Experiment gives unstrained ZnS (sphalerite, F-43m) an electronic permittivity of 5.2. Experiment gives unstrained ZnS (wurtzite, P63mc) a size of the birefringence of 0.004 (single crystal, at 1400 nm). Experiment gives unstrained ZnS (β, F-43m) a refractive index of 2.4. Calculations on zinc-blende ZnS (+0.8% biaxial strain in the (001) plane) with DFT-PBEsol yield a frequency of the lowest Γ-point optical mode (negative values denote imaginary frequencies) of 276.0 1/cm, an average ε$_{∞}$ of 6.069, a polarization-averaged long-wavelength refractive index of 2.464 and a birefringence (n$_{e}$ − n$_{o}$) of -0.014.
With SevenNet-0 (machine-learned potential), we obtain for HfSnSi$_{2}$O$_{8}$ [I-4m2] a V/N of 11 Å³ per atom.
With SevenNet-0 (machine-learned potential), we obtain for a sheet of InGaSSe (+0.75% biaxial strain in its plane) a frequency of the lowest Γ-point optical mode (negative values denote imaginary frequencies) of 34.11 1/cm.
With HSE06@PBE, we obtain for Cs$_{3}$NbO$_{8}$ [I-42m] (on the lattice of Rb3NbO8) a computed E$_{g}$ (direct) of 5.372 eV.
With DFT (r2SCAN), we obtain for HfTa$_{4}$C$_{5}$ [R-3m] (+1% biaxial strain in the (0001) plane) a computed band gap of 0.0 eV.
With rigid-ion Morse (force field), we obtain for ordered Mg$_{0.2}$Zn$_{0.8}$O [C2/m] (remark: without LO-TO splitting) an ω$_{max}$(Γ) of 669 1/cm.
Experiment gives unstrained SiC (3C, F-43m) a band gap of 2.3 eV (indirect). Calculations on 3C-SiC [F-43m] (+2% biaxial strain in the (111) plane, other dimensions held) with hybrid DFT (HSE06) yield a computed band gap of 2.3 eV.
With rev-vdW-DF2, we obtain for PbSiN$_{2}$ [P-6m2] an a of 3.549 Å, a cell length c of 6.003 Å, a ρ of 6.679 g cm⁻³ and an average nearest-neighbor distance ⟨d$_{NN}$⟩ of 2.049 Å.
Calculations on ordered Ba$_{0.75}$Sr$_{0.25}$Te [Pm-3m] (-2% uniaxial strain along [110]) with DFT-PBEsol yield a computed band gap of 1.4 eV.
With DFT (LDA), we obtain for SnCdS$_{2}$ [R-3m] (on the lattice of PbCdS2) (remark: doubtful: the gap is so narrow that the bands may be crossed or inverted) a computed E$_{g}$ (direct) of 0.609 eV.
When CuAl0.5Ga0.5O2 (alloy, R-3m) is measured, the band gap is 2.84 eV (optical absorption). Calculations on Cu$_{2}$GaAlO$_{4}$ [P-3m1] with hybrid DFT (HSE06) yield a computed band gap of 2.9 eV.
Calculations on ScInO$_{3}$ [R3c] with PW91 yield a C$_{13}$ of 104.5 GPa, a C$_{33}$ of 214.5 GPa, a C$_{44}$ of 66.26 GPa, a Poisson's ratio (Hill) of 0.315, a polycrystalline P-wave velocity of 6.774 km/s and a polycrystalline transverse sound velocity of 3.519 km/s.
With rVV10, we obtain for Ge$_{2}$V$_{2}$Te$_{5}$ [P-3m1] (P-3m1 order with 43% unlike pairs) (remark: doubtful) a DOS near E$_{F}$ (about ±0.4 eV) of 0.659 states/eV per atom and a degree of spin polarisation around E$_{F}$ of 86.03 %.
With DFT (r2SCAN), we obtain for MnCoPt$_{3}$Ni$_{3}$ [P-4m2] (-1.5% biaxial strain in the (001) plane) a DOS near E$_{F}$ (about ±0.2 eV) of 1.169 states/eV per atom, a degree of spin polarisation around E$_{F}$ of 15.55 % and a largest single-site spin moment (m$_{max}$) of 3.580 μB.
Calculations on In4AlSb5 [R3m] with DFT-PBEsol yield a formation enthalpy of -0.1 eV/atom.
Calculations on Li$_{2}$CdSiO$_{4}$ [C2/m] with DFT-PBEsol yield a computed E$_{g}$ (direct) of 2.691 eV.